First-principles data

Tl3NbTe4 [I-43m] | HSE | calculated direct gap E_g^dir: 1.82 eV | calculated band gap with SOC: 1.54 eV
K2Cd2O3 [P2_1/c] | HSE | calculated direct gap E_g^dir: 1.93 eV | crystallographic density D_x: 4.53 g/cm3 | signed distance to the hull of all other phases (positive above): -17 meV/atom
CaBiO2Cl [P2_1/m] | HSE | calculated direct gap E_g^dir: 5.00 eV | calculated band gap with SOC: 4.45 eV | crystallographic density D_x: 5.26 g/cm3 | signed distance to the hull of all other phases (positive above): -64 meV/atom
ZnSe7 [C2] | HSE | calculated direct gap E_g^dir: 2.23 eV
UOCl4 [I4/m] | HSE | calculated direct gap E_g^dir: 3.01 eV
NaLiZnBr4 [Pna2_1] | r2SCAN+rVV10 | calculated direct gap E_g^dir: 4.41 eV
Pa3Pt2P3 [R3m] | r²SCAN | calculated direct gap E_g^dir: 0.13 eV
Na2TeI2Cl4 [Pnnm] | HSE | calculated direct gap E_g^dir: 2.09 eV
Na3Sm2(BO3)3 [Ama2] | HSE (remark: 4f levels left out) | calculated direct gap E_g^dir: 5.63 eV
SrBi2Al2O7 [I4/mmm] | HSE | calculated direct gap E_g^dir: 3.67 eV
NaN3 (sodium azide) [C2/m] | HSE | calculated direct gap E_g^dir: 5.83 eV | crystallographic density D_x: 1.82 g/cm3 | signed distance to the hull of all other phases (positive above): -4 meV/atom; vs observed: NaN3 (R-3m): density 1.85 g/cm³ (298 K)
ZnSe (zinc selenide) [P4/nmm] | HSE06+D3 | calculated direct gap E_g^dir: 2.39 eV | crystallographic density D_x: 5.72 g/cm3 | signed distance to the hull of all other phases (positive above): 191 meV/atom; vs observed: ZnSe (cubic, F-43m): density 5.266 g/cm³ (300 K); ZnSe (zincblende, F-43m): band gap 2.67 eV
TlCu3Se2 [C2/m] | HSE | calculated direct gap E_g^dir: 0.92 eV
ThAgAsO [P4/nmm] | HSE | calculated direct gap E_g^dir: 0.70 eV | crystallographic density D_x: 9.81 g/cm3 | signed distance to the hull of all other phases (positive above): -19 meV/atom
NiAs-type barium oxide | HSE | calculated direct gap E_g^dir: 3.91 eV; vs observed: BaO (NaCl type, Fm-3m): smallest direct gap 3.98 eV (single crystal, 2 K, direct gap at X point)
CuAuI2 [I-42d] | HSE | calculated direct gap E_g^dir: 1.52 eV
RbMoSbO6 [Ima2] | HSE | calculated direct gap E_g^dir: 3.95 eV
PdSeO3 (palladium selenite) [C2/m] | r2SCAN+rVV10 | calculated direct gap E_g^dir: 0.73 eV
NH4GaH3Br [P63mc] | HSE06+D3 | calculated direct gap E_g^dir: 5.49 eV | crystallographic density D_x: 2.05 g/cm3 | signed distance to the hull of all other phases (positive above): 118 meV/atom
SrBrCl [P-62m] | HSE | calculated direct gap E_g^dir: 5.63 eV
RbCaSb [P4/nmm] | HSE | calculated direct gap E_g^dir: 2.39 eV
MgCd2P2 [P-3m1] | r²SCAN | calculated direct gap E_g^dir: 1.03 eV
SnCl3 [R-3] | HSE | calculated direct gap E_g^dir: 2.97 eV
Pb3(CN2)S2 [C2/m] | r2SCAN+rVV10 | calculated direct gap E_g^dir: 1.51 eV
RbNa8Ga3P6 [Pnma] | HSE | calculated direct gap E_g^dir: 1.64 eV
AgMgF3 [R-3c] | HSE | calculated direct gap E_g^dir: 4.72 eV
orthorhombic tin monosulfide [Pnma] | HSE | calculated direct gap E_g^dir: 1.48 eV; vs observed: smallest direct gap 1.29 eV (orthorhombic layered Pmcn, 300 K, polarised photoluminescence)
LiCu3O2 [R-3m] | HSE | calculated direct gap E_g^dir: 2.62 eV | crystallographic density D_x: 4.98 g/cm3
TaCoGe [F-43m] | r²SCAN | calculated direct gap E_g^dir: 1.95 eV
CsAlMo2O8 (cesium aluminum molybdate) [P-4] | r²SCAN | calculated direct gap E_g^dir: 4.80 eV
RbNa2AgO2 [Pnnm] | HSE | calculated direct gap E_g^dir: 3.27 eV
NiAs-type magnesium sulfide | HSE | calculated direct gap E_g^dir: 4.73 eV